First-principles data

rev-vdW-DF2 predicts that Ge2Sb2Se5 (space group P-3m1, #164) has a volume of 25 Å³/atom.
PBEsol gives CeAlGe (space group I41md) (-1.5% uniaxial strain along [100]) a volume of 21 Å³/atom.
WC predicts that C (space group Fd-3m) has a volume of 6 Å³/atom. When it is measured, the volume is 5.67 Å³/atom (diffraction).
PBEsol predicts that Ti4Pt3NiGe4 (space group R3m, #160) has a volume of 17 Å³/atom.
rigid-ion Morse (force field) gives BaAl2ZrO6 (space group R32, #155) (at 4 GPa) a volume of 11 Å³/atom.
r²SCAN predicts that Li2MgZrO4 (space group I-4m2, #119) has a volume of 10 Å³/atom.
revTPSS gives NaF2H (space group R-3m, #166) a volume of 12 Å³/atom. Experimentally, it has a volume of 11.98 Å³/atom (diffraction).
PET-OMat-S (machine-learned potential) predicts that HgZn2Pb (space group F-43m) has a volume of 23 Å³/atom.